Simulation summary

NbWSe$_{2}$S$_{2}$ (space group P-6m2, #187), 4 + 4 superlattice | DFT (r2SCAN) (remark: doubtful: it includes the strain energy of another functional's geometry) | energy of formation -0.86 eV/atom
Cu2AlInO4 (space group P3m1), 1 + 1 superlattice | LAK | net moment 0.15 μB/atom
tin disulfide (SnS$_{2}$), 2D form, two layers, turned 180°, S over S | DFT-LDA | ionization energy 6.92 eV
CaAl2Si2-type BaCd$_{2}$As$_{2}$ (space group P-3m1, #164) | DFT (PBEsol) (remark: doubtful: the gap is so narrow that the bands may be crossed or inverted) | computed band gap 0.12 eV; vs observed: band gap = 0.73 eV (powder, photoluminescence)
PtSSe, sheet | hybrid DFT (HSE06) (remark: doubtful) | ionization energy 6.93 eV
WSiGe (space group Cmmm, #65), 1 + 1 superlattice | DFT (PBE) | volume 14.6 Å³/atom
4H-zinc selenide | DFT (PBEsol) | density 5.348 g/cm³ | mean distance to the nearest neighbour 2.440 Å | lattice constant a 3.983 Å | lattice constant c 13.05 Å | mean distance from Se to its 4 nearest neighbours 2.442 Å; vs observed: ZnSe (sphalerite, F-43m): density = 5.28 g/cm³
zirconium disulfide (ZrS$_{2}$), 2D form, two layers, turned 180°, S over Zr | DFT-LDA | computed smallest direct gap 1.483 eV
Ni$_{4}$SiGe$_{3}$ (space group Pm, #6) | PET-OMat-S (machine-learned potential) | energy of formation -0.33 eV/atom
LiCuClBr (space group Pm, #6), 2 + 2 superlattice | DFT-LDA | energy of formation -1.21 eV/atom
cadmium fluoride (CdF$_{2}$), 2D form, two layers, turned 180°, F over Cd | HSEsol (remark: doubtful) | ionization energy 10.09 eV
Sr2SeSO6 (space group Pm), 1 + 1 superlattice | MACE-MPA-0 (machine-learned potential) | volume 15.5 Å³/atom
Hf$_{2}$C (space group P4$_{2}$/mnm, #136) | DFT (PBE) | density of states within about 0.4 eV of the Fermi level 0.568 states/eV per atom
FeMnB2 (space group Pmc21) | DFT (r2SCAN) | net moment 0.99 μB/atom; vs observed: FeMnB2 (alloy, Pnma): saturation moment per atom = 0.6816 μB (magnetometry)
Mg$_{6}$SSe$_{5}$ (space group Cm, #8) | DFT-LDA | hole mass (harmonic mean over directions) 0.607 m_e
CoNiSi2Ge2 (space group P4/mmm), 2 + 2 superlattice | PET-OMat-S (machine-learned potential) | bulk modulus 131 GPa
Sn$_{2}$Pb$_{2}$Se$_{2}$TeS (space group P4/mmm, #123), 1 + 1 superlattice | DFT (r2SCAN) | volume 29.1 Å³/atom
InGaSe$_{2}$, 2D form, two layers, parallel, Se over Ga | PBE+D3(BJ) (remark: doubtful) | ionization energy 5.36 eV
HfZrW2C2 (space group P3m1), 2 + 2 superlattice | DFT (PBE) (remark: doubtful: it includes the strain energy of another functional's geometry) | energy of formation -0.41 eV/atom
PdNiSi$_{2}$ (space group Pmn2$_{1}$, #31) | DFT-LDA | volume 13.0 Å³/atom
CoNi$_{3}$Al$_{4}$Si$_{4}$ (space group Cm, #8), 2 + 2 superlattice | DFT-LDA | density 4.689 g/cm³ | mean distance to the nearest neighbour 2.318 Å | lattice constant a 12.69 Å | lattice constant b 3.856 Å | lattice constant c 6.681 Å | β of the conventional cell 99.44 °
titanium disulfide (TiS$_{2}$), 2D form, two layers, turned 180°, S over S | LDA (VWN) | density of states within about 0.2 eV of the Fermi level 0.160 states/eV per atom
Bi$_{3}$N$_{4}$, 2D form | DFT (PBE) | work function 6.27 eV
KAgTa$_{2}$O$_{6}$ (space group P4/mmm, #123), 2 + 2 superlattice | HSE06@PBE | computed band gap 3.86 eV